Simulation summary

crystal & symmetry & case & functional & remark & result & measured \\
\hline
AlSc$_2$N$_3$ & P$\bar{3}$m1 & - & MACE-MPA-0 (machine-learned potential) & - & G$_{VRH}$ 142.6 GPa; Hill Young's modulus E$_H$ 350.1 GPa; elastic stiffness c11 421.9 GPa; elastic stiffness c12 131.4 GPa; elastic stiffness c13 86.75 GPa; elastic stiffness c33 471.2 GPa & - \\
epsilon-iron monosilicide & - & - & PET-MAD-S 1.6 (machine-learned potential) & - & G$_{VRH}$ 133.9 GPa; Hill Young's modulus E$_H$ 332.9 GPa; elastic stiffness c11 375.1 GPa; elastic stiffness c12 136.4 GPa; elastic stiffness c44 144.6 GPa; VRH Poisson's ratio 0.243 & shear modulus = 116.5 GPa (ultrasonic interferometry with synchrotron X-rays), Young's modulus = 310 GPa, C11 = 316.7 GPa (single crystal, 300 K), C12 = 105.8 GPa (single crystal, 6.5 K, ultrasonic pulse-echo), C44 = 125.2 GPa (single crystal, 300 K) \\
Sr$_2$GaSbO$_6$ & P4/mmm & same cell size and shape as Ba$_2$GaSbO$_6$ & MACE-MPA-0 (machine-learned potential) & - & G$_{VRH}$ 65.09 GPa; Hill Young's modulus E$_H$ 158.2 GPa; elastic stiffness c11 200.6 GPa; elastic stiffness c12 53.96 GPa; elastic stiffness c13 53.04 GPa; elastic stiffness c33 130.0 GPa & - \\
GaAlB2N4 & P-6m2 & - & MACE-MPA-0+D3(BJ) (machine-learned potential) & - & G$_{VRH}$ 45.61 GPa; Hill Young's modulus E$_H$ 122.8 GPa; elastic stiffness c11 479.1 GPa; elastic stiffness c12 360.1 GPa; elastic stiffness c13 19.04 GPa; elastic stiffness c33 68.98 GPa & - \\
CsCl-type cesium fluoride & Pm$\bar{3}$m & - & GGA-PBEsol & - & G$_{VRH}$ 11.10 GPa; Hill Young's modulus E$_H$ 29.82 GPa; E − E$_{rocksalt}$ 82.93 meV atom⁻¹; VRH Poisson's ratio 0.343 & CsF (Fm-3m): Poisson's ratio = 0.318 (Voigt-Reuss-Hill average of Haussühl's measured elastic constants); CsF (NaCl structure, Fm-3m): shear modulus = 9.61 GPa (polycrystal, 298 K, Voigt-Reuss-Hill average of single-crystal constants, from single-crystal elastic constants), Young's modulus = 25.41 GPa (polycrystal, 298 K, Voigt-Reuss-Hill average of single-crystal constants, from single-crystal elastic constants) \\
zinc-blende InSb & F-43m & - & GGA-PBEsol & - & G$_{VRH}$ 20.11 GPa; Hill Young's modulus E$_H$ 52.14 GPa; elastic stiffness c11 60.54 GPa; elastic stiffness c12 33.73 GPa; elastic stiffness c44 26.40 GPa; VRH Poisson's ratio 0.296 & shear modulus = 22.1 GPa (isotropic average of measured elastic constants), Young's modulus = 61.9 GPa (zincblende, isotropic polycrystal average), C11 = 67.2 GPa (ZnS type, single crystal, adiabatic), C12 = 36.7 GPa (zincblende, 298 K), C44 = 30.2 GPa (cubic ZnS structure), Poisson's ratio = 0.27 (sphalerite) \\
Zn$_3$SSe$_2$ & I$\bar{4}$m2 & - & GGA-PBE & - & G$_{VRH}$ 28.74 GPa; Hill Young's modulus E$_H$ 74.45 GPa; elastic stiffness c11 106.4 GPa; elastic stiffness c12 27.53 GPa; elastic stiffness c13 48.44 GPa & - \\
YGa$_2$Al$_3$N$_6$ & Cm & - & PET-OMat-S (machine-learned potential) & - & G$_{VRH}$ 70.85 GPa; Hill Young's modulus E$_H$ 185.3 GPa & - \\
CuAu-type InGaP$_2$ & - & - & GFN1-xTB (tight binding) & - & G$_{VRH}$ 32.94 GPa; Hill Young's modulus E$_H$ 85.78 GPa; elastic stiffness c11 122.8 GPa; elastic stiffness c12 36.38 GPa; elastic stiffness c13 57.20 GPa; elastic stiffness c33 102.8 GPa & - \\
B2 YZn & Pm-3m & - & SevenNet-0 (machine-learned potential) & - & G$_{VRH}$ 20.29 GPa; Hill Young's modulus E$_H$ 54.77 GPa; elastic stiffness c11 88.19 GPa; elastic stiffness c12 46.88 GPa; elastic stiffness c44 20.06 GPa; VRH Poisson's ratio 0.349 & C11 = 94 GPa, C12 = 46.5 GPa (single crystal, single-crystal measurement), C44 = 47.3 GPa (single crystal, single-crystal measurement) \\
In$_3$AlSb$_4$ & Pmm2 & - & r²SCAN+D3(BJ) & - & G$_{VRH}$ 25.44 GPa; Hill Young's modulus E$_H$ 65.07 GPa; VRH Poisson's ratio 0.279; calculated Vickers hardness (empirical relation) 3.841 GPa; polycrystalline P-wave velocity 3.917 km/s & - \\
Hg$_3$SeTe$_2$ & P3m1 & - & GGA-PBE & doubtful: the k-mesh, or the interpolation on it, may be too coarse & G$_{VRH}$ 11.58 GPa; Hill Young's modulus E$_H$ 31.39 GPa; elastic stiffness c11 54.40 GPa; elastic stiffness c12 30.39 GPa; VRH Poisson's ratio 0.355; polycrystalline P-wave velocity 2.634 km/s & - \\